Q: What does HSE06 give for CsNaBi2Ti4O12 (space group Amm2) (-1.5% biaxial strain in the (001) plane, other dimensions held)?
A: The theoretical VBM–CBM gap is 4.09 eV.

Q: What does rMS-RPBEl give for Sb2O2Se (space group Immm, orthorhombic)?
A: The theoretical VBM–CBM gap is 0.00 eV.

Q: What does PBEsol give for Hf3Co2Ir2Si5 (space group Pmm2, orthorhombic)?
A: The theoretical VBM–CBM gap is 0.00 eV.

Task: estimate the HSE06 result for TiMn2Te6 (space group C2/m, monoclinic) (+4.5% shear deformation between [010] and [001]).
Answer: theoretical VBM–CBM gap 0.00 eV

Task: estimate the r2SCAN result for LaTiAl2O6 (space group P-3m1, trigonal) (at the lattice parameters of LaLuAl2O6).
Answer: theoretical VBM–CBM gap 0.00 eV

Q: What does HLE17 give for SnS2 (space group R-3m) (-2.4% uniaxial strain along [1-100])?
A: The theoretical VBM–CBM gap is 1.63 eV.
Experiment gives unstrained SnS2 (P-3m1) a band gap of 2.14 eV (300 K, optical absorption).

Task: estimate the TPSS result for Mn2B (space group Fddd, orthorhombic) (biaxial ε_∥ = -1.5%, (100) plane).
Answer: theoretical VBM–CBM gap 0.00 eV
Experimentally, unstrained Mn2B (phase not stated) has a band gap of 0 eV (a metal, no gap).

Q: What does WC give for HfTi2C2 (space group P3m1) (at 10 GPa)?
A: The theoretical VBM–CBM gap is 0.00 eV.

Q: What does mTASK give for Ir8Ni (space group I4/mmm, tetragonal)?
A: The theoretical VBM–CBM gap is 0.00 eV.

Q: What does LDA give for Mn4SnC2As (space group P-6m2, hexagonal) (remark: not the ground state)?
A: The theoretical VBM–CBM gap is 0.00 eV.

Task: estimate the HISS result for ZrCoSi (space group Pnma, orthorhombic) (biaxial ε_∥ = +3%, (100) plane).
Answer: theoretical VBM–CBM gap 0.00 eV

Task: estimate the HISS result for Cu3Ag (space group I4/mmm, tetragonal).
Answer: theoretical VBM–CBM gap 0.00 eV

Task: estimate the HSE06@PBE result for AlB3N4 (space group Imm2, orthorhombic).
Answer: theoretical VBM–CBM gap 4.00 eV

Task: estimate the MS-PBEl result for Nb2Se3 (space group P2_1/m, monoclinic).
Answer: theoretical VBM–CBM gap 0.00 eV
In the lab, it shows a band gap of 0 eV (a metal, no gap).

Task: estimate the r2SCAN result for CrRuGa (space group P3m1, trigonal).
Answer: theoretical VBM–CBM gap 0.00 eV

Task: estimate the r2SCAN result for CsCl-type InY.
Answer: theoretical VBM–CBM gap 0.00 eV